Simulation summary

* body-centered cubic W: PET-OMat-S (machine-learned potential) volume per atom 16.2 Å3/atom; vs expt.: volume 15.85 Å³/atom (298 K, diffraction)
* Co$_2$NiAgAl$_4$ (space group #25): MACE-MPA-0 (machine-learned potential) volume per atom 12.8 Å3/atom